DFT results

AgTi2 (space group I4/mmm), -0.5% [001] uniaxial strain by r2SCAN -> V/N 17.1 Å³/atom
SbRh3 (space group Pm-3m) by r2SCAN+SOC -> V/N 15.2 Å³/atom
CrB-type calcium monosilicide (space group Cmcm), -3% [100] uniaxial strain by r2SCAN -> V/N 23.3 Å³/atom; vs expt.: unstrained CaSi (Cmcm): volume = 24.22 Å³/atom (diffraction)
ordered Ba0.25Sr0.75O2 (space group Immm) by PBEsol -> V/N 14.3 Å³/atom
ordered CuAl0.75Ga0.25Ge (space group I4mm) by r2SCAN -> V/N 15.6 Å³/atom
Ni2ZrCd (space group P4/mmm) by PBEsol -> V/N 15.3 Å³/atom
In3BN3P (space group P3m1), (11-20)-plane biaxial strain: +2% by HISS -> V/N 14.8 Å³/atom
ordered ZnGe0.5Si0.5N2 (space group I-42m), -2% [001] uniaxial strain by AM05 -> V/N 10.7 Å³/atom
ordered WSe0.5STe0.5 (space group P1) by rVV10 (remark: doubtful: it relaxed to a cell whose proportions differ from the given one's by over 8%) -> V/N 21.4 Å³/atom
yttrium nitride (space group P63/mmc) by PET-OMat-S (machine-learned potential) -> V/N 17.3 Å³/atom; vs expt.: YN (Fm-3m): volume = 14.65 Å³/atom (diffraction)
Ti5NbAl2C4 (space group P3m1) by PBEsol -> V/N 12.5 Å³/atom
Hf2N2S (space group P-3m1), +0.75% [0001] uniaxial strain by vdW-DF-cx -> V/N 14.1 Å³/atom
AuLiC2 (space group P-6m2) by MS2 -> V/N 16.1 Å³/atom
GaCu2Pt2Ni (space group P2/m) by BEEF-vdW -> V/N 13.6 Å³/atom
ordered CuAl0.5Ga0.5I4 (space group C2) by Hartree-Fock -> V/N 51.1 Å³/atom
GeN3Cl (space group P21/m) by PBEsol -> V/N 16.8 Å³/atom